Calculated properties

potassium chromite (KCrO2) (space group Cmcm) by MACE-MPA-0 (machine-learned potential) -> mean atomic volume 12.8 Å³/atom; vs measured: KCrO2 (R-3m): volume = 11.97 Å³/atom (diffraction)
HfCu2 (space group P6/mmm) by HSE -> mean atomic volume 15.2 Å³/atom
Ag3B (space group P6322) by r²SCAN -> mean atomic volume 15.5 Å³/atom
NaIrSSe (space group R3m) by PBE0 -> mean atomic volume 22.9 Å³/atom
GaAl3P3Sb (space group Cm), -1% uniaxial strain along [010] by HISS -> mean atomic volume 22.1 Å³/atom
L12 AuPd3 (space group Pm-3m) by AM05 -> mean atomic volume 15.1 Å³/atom
PdMgSn (space group F-43m) by r²SCAN -> mean atomic volume 20.9 Å³/atom
MgTlP (space group P4/nmm) by PET-OMAD-S (machine-learned potential) -> mean atomic volume 23.2 Å³/atom
GaAlNP (space group Pmc2_1) by GGA-PBEsol -> mean atomic volume 15.0 Å³/atom
Na2MgHgF6 (space group R3), +0.5% axial strain in the [1-100] direction by PET-MAD-S 1.6 (machine-learned potential) -> mean atomic volume 13.3 Å³/atom
LuMo5 (space group P4/mmm), +1% uniaxial strain along [100] by GGA-PBEsol -> mean atomic volume 16.6 Å³/atom
Zr2Se (space group Cmcm) by GFN1-xTB (tight binding) (remark: doubtful: it relaxed to a cell whose proportions differ from the given one's by over 8%) -> mean atomic volume 26.8 Å³/atom; vs measured: Zr2Se (Pnnm): volume = 19.98 Å³/atom (diffraction)
chalcopyrite silver indium selenide (space group I-42d) by AM05 -> mean atomic volume 27.6 Å³/atom; vs measured: volume = 27.27 Å³/atom (diffraction)
SrLi3 (space group Pm-3m) by GGA-PBEsol -> mean atomic volume 30.7 Å³/atom
Ta5Si (space group P2/m) by r²SCAN (remark: doubtful) -> mean atomic volume 17.2 Å³/atom
Sr2Au3Ge (space group R-3m), -1.5% biaxial strain parallel to (0001) by MACE-MPA-0 (machine-learned potential) -> mean atomic volume 23.1 Å³/atom
Cd2HgS2Te (space group P3m1) by Stillinger-Weber (force field) -> mean atomic volume 27.6 Å³/atom
Ti4Zn (space group I4/mmm), +1.2% biaxial strain parallel to (100) by HSE -> mean atomic volume 16.9 Å³/atom
HfSnPtSeS5 (space group P1) by r2SCAN+rVV10 -> mean atomic volume 22.7 Å³/atom
HfTi3Zr4N2 (space group Fmmm) by GGA-PBEsol -> mean atomic volume 16.4 Å³/atom
GaRhF6 (space group R-3) by WC -> mean atomic volume 11.9 Å³/atom
Cu2Ga2Se3Te (space group C2) by HSE -> mean atomic volume 23.5 Å³/atom
Ca5TeSe4 (space group Immm), at p = 0.5 GPa by r²SCAN -> mean atomic volume 27.1 Å³/atom
TiCoGe (space group P-62m), +2.4% biaxial strain parallel to (0001) by GGA-PBEsol -> mean atomic volume 13.5 Å³/atom